{"compound": "CoIr₃Ni₂Si₃", "space_group": "I4̄m2, #119", "method": "DFT-PBEsol", "net spin moment [μB/atom]": 0.15}
{"compound": "1T-SnSe₂", "method": "r2SCAN+D3(BJ)", "average volume per atom [Å³ per atom]": 26.3, "experiment": "volume 25.74 Å³/atom (diffraction)"}
{"compound": "LaSO", "space_group": "Cmce", "system": "+1.5% uniaxial strain along [100]", "method": "DFT (r2SCAN)", "electron band mass [m0]": 0.68}
{"compound": "Ru2Si", "space_group": "Pnma", "system": "on the lattice of Ni2Si", "method": "DFT-PBEsol", "D(E) averaged from about 0.4 eV below to about 0.4 eV above EF [states/eV per atom]": 0.586}
{"compound": "MnFe2Co8Ni", "space_group": "Cmm2", "system": "-2.4% biaxial strain in the (001) plane", "method": "DFT-PBE", "remark": "doubtful", "ΔE vs. the undeformed cell [meV/atom]": 9.633}
{"compound": "B1 MgO", "system": "at 3 GPa", "method": "PBE+D3", "electron band mass [m0]": 0.35}
{"compound": "In₂AlP₂As", "space_group": "P3m1, #156", "method": "PBE+D4", "heat of formation [eV/atom]": -0.31}
{"compound": "NaLaAl₂Ge₂", "space_group": "Pmm2, #25", "method": "DFT-PBEsol", "average volume per atom [Å³ per atom]": 23.2}
{"compound": "FeAg", "space_group": "P4/mmm, #123", "method": "MACE-MPA-0 (machine-learned potential)", "Hill shear modulus [GPa]": 49.51, "isotropic Young's modulus in the Voigt–Reuss–Hill (VRH) scheme [GPa]": 131.9, "elastic modulus C11 [GPa]": 247.4, "elastic modulus C12 [GPa]": 60.56, "elastic modulus C13 [GPa]": 103.0, "elastic modulus C33 [GPa]": 162.0}
{"compound": "TiTaSi₄", "space_group": "C2/m, #12", "method": "MACE-MPA-0 (machine-learned potential)", "average volume per atom [Å³ per atom]": 14.5}
{"compound": "ordered Sn₀.₂Ge₀.₁Si₀.₇", "space_group": "Imm2, #44", "system": "+3% shear strain between [001] and [100]", "method": "DFT-PBEsol", "ΔE vs. the undeformed cell [meV/atom]": 3.561, "shear stress τ [GPa]": 1.674}
{"compound": "Sc5InN6", "space_group": "C2/m", "system": "-0.8% biaxial strain in the (001) plane", "method": "DFT-PBE", "largest In–ligand distance in the first coordination shell [Å]": 2.363, "perpendicular strain ε⊥ along the (001) normal [%]": 0.540}